* Mg2BiI in I-42d: DFT (r2SCAN) magnetic moment 0.00 Bohr magnetons per atom
* CAN-type AlPO4 at 293 K and 1.8 bar, CF4 alone: VASP (PBE-D3) migration barrier through the crystal 0.175 RT, log10 of the Henry's law constant in mmol/(g bar) 1.07
* Ac2RuTl(102) surface in No. 123: r²SCAN+rVV10 surface energy γ 0.88 J/m2
* Si: silicon with 1 C and 1 Si added, in charge state +2, structure 19a96a: our DFT code (PBEsol) E − E_initial 0.40 eV
* tetragonal SnO: DFT (r2SCAN) volume 17.9 Å³ per atom [observed: volume = 17.48 Å³/atom (diffraction)]
* Pt3Cd in No. 51: DFT (PBE) calculated E_gap 0.00 eV
* Nd2AuSi3 in No. 44: DFT (r2SCAN) heat of formation -0.86 eV atom⁻¹
* CaYSi2 in No. 31: DFT (r2SCAN) volume 22.6 Å³ per atom